Formula  Symmetry  Case  Theory  Remark  Calculated minimum direct energy gap [eV]  experiment
zinc-blende cadmium monoxide  -  external pressure of 6 GPa  TPSSh  -  0.460  CdO (Fm-3m) at ambient pressure: smallest direct gap 2.28 eV (100 K, thermoreflectance)
TiMnRhPb  F4̄3m  -  HSEsol  doubtful  1.018  -